## Pt2B (P63/mmc)
DFT (PBEsol) results
N(E) within ~0.2 eV of EF: 0.572 states/eV per atom
free-carrier plasma energy averaged over all directions: 6.018 eV
ab-plane unscreened plasma frequency: 6.253 eV
intraband plasma energy for polarisation parallel to the c axis: 5.517 eV
directionally averaged resistivity–mean free path product: 7.891 10⁻¹⁶ Ω m²
resistivity–mean free path product in the basal plane: 7.321 10⁻¹⁶ Ω m²

## Cd5Se3Te2 (Imm2), -1.6% biaxial strain in the (010) plane
PET-OMAD-S+D3(BJ) (machine-learned potential) results
strain energy per atom: 3.318 meV/atom
direction-averaged in-plane stress σip (positive for tension): -1.123 GPa

## zinc-blende aluminum arsenide (F-43m), biaxially strained by +1.5% in the (001) plane
DFT (PBEsol) results
frequency of the lowest Γ-point optical mode (negative values denote imaginary frequencies): 345.2 cm-1
Tr(κL)/3 at room temperature: 71.14 W m-1 K-1
lattice thermal conductivity perpendicular to the c axis at room temperature: 72.37 W m-1 K-1
phonon thermal conductivity along the c-axis at room temperature: 68.67 W m-1 K-1
average lattice thermal conductivity of the isotopically pure crystal at room temperature: 71.14 W m-1 K-1
measured: unstrained AlAs (F-43m): thermal conductivity = 0.8 W/(cm K), or 80 W/(m K) (300 K), thermal conductivity = 98 W/(m K) (300 K), thermal conductivity = 91 W/(m K) (300 K, handbook value)

## TeSe2 (R-3m), +1% biaxial strain in the (0001) plane
r²SCAN+D3(BJ) results
strain energy per atom: 1.558 meV/atom
direction-averaged in-plane stress σip (positive for tension): 0.901 GPa

## PtRhCuAl3 (Pmm2)
HSE06 hybrid DFT results
volume: 16.2 Å³ per atom

## Pb2Ge3Si3 (Pm)
HSE12s+SOC results
volume: 25.2 Å³ per atom

## MgAg2SiS4 (I-4)
PET-OMat-S (machine-learned potential) results
Hill shear modulus: 18.11 GPa
E_VRH: 49.15 GPa
elastic constant C11: 74.87 GPa
elastic constant C12: 49.44 GPa
elastic constant C13: 48.62 GPa
elastic constant C33: 72.86 GPa

## HgCu3S3Te (R3m)
SevenNet-l3i5 (machine-learned potential) results
elastic constant C44: 4.51 GPa
polycrystalline Poisson's ratio ν (Hill average): 0.450
polycrystalline P-wave velocity: 3.609 km/s
S-wave velocity of the polycrystalline material: 1.088 km/s
Debye temperature from elastic constants: 134.0 K